Computed values

Task: estimate the HSE03 result for magnesium tin vanadium oxide (MgSnV2O8) [Amm2, No. 38].
Answer: calculated E_gap 1.9 eV

Q: What does HSE06@PBE give for rubidium platinum carbide (Rb2PtC2) [P-3m1, No. 164]?
A: The calculated E_gap is 1.9 eV.

Q: What does HSE06@PBE give for AlBN2 [P3m1, No. 156]?
A: The calculated E_gap is 5.5 eV.

Q: What does GW (G₀W₀@PBE) give for antifluorite Li2Se [Fm-3m] (+0.5% biaxial strain in the (110) plane)?
A: The calculated E_gap is 4.5 eV.

Task: estimate the HSE06@PBE result for HgSiN2 [Pna21, No. 33] (at 2.5 gigapascals).
Answer: calculated E_gap 1.6 eV

Task: estimate the PBE+D3(BJ) result for ordered Ta0.5Nb0.5WSe4 [Pmm2, No. 25].
Answer: calculated E_gap 0.0 eV

Q: What does GLLB-SC give for vacancy-ordered double perovskite rubidium hexabromoplatinate(IV) [Fm-3m, No. 225]?
A: The calculated E_gap is 2.4 eV.

Task: estimate the PBE result for Ag7MnAs4 [P-42m].
Answer: calculated E_gap 0.0 eV

Task: estimate the PBEsol result for cadmium aluminum oxide (CdAl4O7) [C2/c, No. 15] (+2.4% [100] uniaxial strain, lateral dimensions fixed).
Answer: calculated E_gap 3.1 eV

Q: What does GW (G₀W₀@LDA) give for tetragonal BiOBr [P4/nmm]?
A: The calculated E_gap is 3.4 eV.
In the lab, it shows a band gap of 2.7 eV (matlockite, indirect, approximate value).

Q: What does optB88-vdW give for HfPtSSe3 [P3m1, No. 156]?
A: The calculated E_gap is 0.3 eV.

Task: estimate the SCAN result for lead dibromide [P42/mnm, No. 136].
Answer: calculated E_gap 2.8 eV
In the lab, PbBr2 (Pnma) shows a band gap of 4.23 eV (from exciton spectrum).

Task: estimate the PBE0@PBE result for ordered WS1.75Se0.25 [P3m1, No. 156] (shear strain of +1.8% between the [1-100] and [0001] directions).
Answer: calculated E_gap 1.9 eV

Task: estimate the RPBE result for CdZnNI [R3m, No. 160].
Answer: calculated E_gap 0.0 eV

Task: estimate the HSE06@PBE result for rhombohedral potassium niobium oxide.
Answer: calculated E_gap 4.3 eV

Q: What does PBE give for anatase-type stannic oxide [I41/amd, No. 141] (in the ZrO2 lattice)?
A: The calculated E_gap is 1.0 eV.
Experimentally, unstrained SnO2 (tetragonal) has a band gap of 3.6 eV (bulk value).

Q: What does PBE+SOC give for B2 RuSc [Pm-3m, No. 221]?
A: The calculated E_gap is 0.0 eV.

Task: estimate the PBEsol result for ordered Sn0.125Ge0.875 [Amm2, No. 38] (+2% uniaxial deformation along [100]).
Answer: calculated E_gap 0.0 eV
When Sn0.125Ge0.875 (alloy, Fd-3m) is measured, the band gap is 0.49 eV (film, 4 K, photoluminescence peak).

Q: What does r2SCAN+rVV10 give for La2Ag2Ge3O10 [I4/mmm, No. 139]?
A: The calculated E_gap is 0.9 eV.

Task: estimate the rev-vdW-DF2 result for molybdenum bromide (MoBr6) [Im-3m, No. 229].
Answer: calculated E_gap 0.6 eV

Q: What does HSE06 give for ordered Sn0.5Si0.5O2 [R-3m, No. 166]?
A: The calculated E_gap is 3.4 eV.

Task: estimate the PBEsol0 result for AgInSSe [Cc, No. 9].
Answer: calculated E_gap 1.7 eV

Q: What does mBJ give for Li4GeCO6 [C2, No. 5] (at 12 gigapascals)?
A: The calculated E_gap is 6.8 eV.

Q: What does PBE+D3(BJ) give for a 2D slab of BeSiCS?
A: The calculated E_gap is 0.5 eV.

Task: estimate the LDA result for alpha-stannous oxide [P4/nmm, No. 129] ((001)-plane biaxial strain: +0.8%) (remark: doubtful: the gap is so narrow that the bands may be crossed or inverted).
Answer: calculated E_gap 0.1 eV
Measurements on unstrained SnO (P4/nmm) find a band gap of 0.7 eV.

Task: estimate the r²SCAN result for ordered SnCdSe0.5Te1.5 [Pmm2, No. 25] (+2.4% uniaxial deformation along [001]).
Answer: calculated E_gap 0.0 eV

Q: What does HSE06@PBE give for HfO2 [P42/nmc] (at 12 GPa)?
A: The calculated E_gap is 6.4 eV.
When HfO2 (phase not stated) at ambient pressure is measured, the band gap is 6.0 eV.

Q: What does rev-vdW-DF2 give for Ti3Se4Te2 [P-3m1, No. 164] (in the Sn3Se4Te2 lattice)?
A: The calculated E_gap is 0.0 eV.

Q: What does HSE06 give for In2GaP2As [P3m1, No. 156]?
A: The calculated E_gap is 0.8 eV.

Task: estimate the PBEsol result for η2-AlCu [C2/m, No. 12] (+1.6% [100] uniaxial strain, lateral dimensions fixed).
Answer: calculated E_gap 0.0 eV
When unstrained AlCu (C2/m) is measured, the band gap is 0 eV (metallic, no gap).

Task: estimate the HSEsol result for a 2D slab of ordered Mo0.25W0.75Se2 (in the MoW3S8 lattice).
Answer: calculated E_gap 2.0 eV

Q: What does PBE give for iron tantalum oxide (Fe4Ta2O9) [P-3c1, No. 165] (under biaxial strain of +1.5% in the (0001) plane, other dimensions fixed)?
A: The calculated E_gap is 0.0 eV.